Simulation summary

Task: estimate the r2SCAN result for CdAsP [No. 24].
Answer: V/N 23.8 Å³/atom

Task: estimate the r²SCAN+rVV10 result for Ca15GeSe6S10 [Im-3m].
Answer: V/N 23.7 Å³/atom

Q: What does r2SCAN give for Ni8Cu6Sb5 [I-4]?
A: The V/N is 13.6 Å³/atom.

Task: estimate the HSE06 result for Be7Si11C4N14 [Pmc21].
Answer: V/N 8.8 Å³/atom

Q: What does r2SCAN give for Li10Lu10O19 [P2]?
A: The V/N is 12.2 Å³/atom.

Q: What does r2SCAN give for NbGe2 [P6222]?
A: The V/N is 16.2 Å³/atom.

Q: What does PBEsol give for GaMo2N [No. 194]?
A: The V/N is 12.5 Å³/atom.

Q: What does r2SCAN give for TlZr2B3 [No. 164]?
A: The V/N is 13.7 Å³/atom.

Task: estimate the r2SCAN result for In3TlGe4O14 [No. 166].
Answer: V/N 10.6 Å³/atom

Task: estimate the r2SCAN result for Li2Sr4O10 [No. 14].
Answer: V/N 13.3 Å³/atom

Task: estimate the r²SCAN+rVV10 result for HfInAgS4 [No. 10].
Answer: V/N 22.2 Å³/atom

Q: What does r2SCAN give for BiSbO3 [No. 33]?
A: The V/N is 17.7 Å³/atom.

Q: What does HSE06 give for InMg14LiSeS15 [No. 8]?
A: The V/N is 22.9 Å³/atom.

Task: estimate the r2SCAN result for NiCuGa3 [P3m1].
Answer: V/N 14.1 Å³/atom

Task: estimate the HSEsol result for Ag4Cd8In4TeSe15 [Pm].
Answer: V/N 27.9 Å³/atom

In experiments on Al (Fm-3m), the volume is 16.41 Å³/atom (diffraction).
Q: What does r2SCAN give for aluminum [No. 6]?
A: The V/N is 17.9 Å³/atom.

In experiments on Ta2O5 (Pmmm), the volume is 12.73 Å³/atom (diffraction).
Task: estimate the HSE06 result for Ta2O5 [C2/c].
Answer: V/N 13.8 Å³/atom

Q: What does r2SCAN give for In2Hf4N3 [P-3m1]?
A: The V/N is 15.3 Å³/atom.

Q: What does r²SCAN+rVV10 give for Mg4AsTe2I [No. 121]?
A: The V/N is 32.3 Å³/atom.

Task: estimate the r²SCAN+rVV10 result for TiNiTe3 [No. 186].
Answer: V/N 23.4 Å³/atom

Task: estimate the r2SCAN result for Ni3Th3Sb4 [No. 220].
Answer: V/N 22.2 Å³/atom

Task: estimate the r2SCAN result for Hf6CsO11N [No. 15].
Answer: V/N 18.4 Å³/atom

Task: estimate the r2SCAN result for ScMnFe5InSn5 [Cmmm].
Answer: V/N 17.4 Å³/atom

Q: What does HSE06 give for Sc2DyK3O6 [No. 12]?
A: The V/N is 14.5 Å³/atom.

Q: What does r²SCAN+rVV10 give for ScLiS2 [No. 59]?
A: The V/N is 17.8 Å³/atom.

Q: What does r2SCAN give for ordered Mg0.75Zn0.25O [No. 139]?
A: The V/N is 9.4 Å³/atom.

Task: estimate the r²SCAN+rVV10 result for Hf4Al2CsN3 [No. 147].
Answer: V/N 24.1 Å³/atom

As measured, TaSr2N3 (C2/c) has a volume of 17.68 Å³/atom (diffraction).
Q: What does r²SCAN+rVV10 give for TaSr2N3 [No. 15]?
A: The V/N is 17.6 Å³/atom.

Q: What does r2SCAN give for Pa2GeO6 [No. 15]?
A: The V/N is 14.8 Å³/atom.

Task: estimate the HSE06 result for MgBeS2 [I-42d].
Answer: V/N 18.1 Å³/atom

Q: What does r2SCAN give for L11 CuPt?
A: The V/N is 13.6 Å³/atom.

Task: estimate the r2SCAN result for Zr5Ta4C5N4 [R-3m].
Answer: V/N 11.7 Å³/atom